Benchmark for C6H10MnN8O (P-1)

Volume: calculated: r²SCAN+rVV10 9.63 Å³/atom | lab: 10.19 Å³/atom (100 K, diffraction)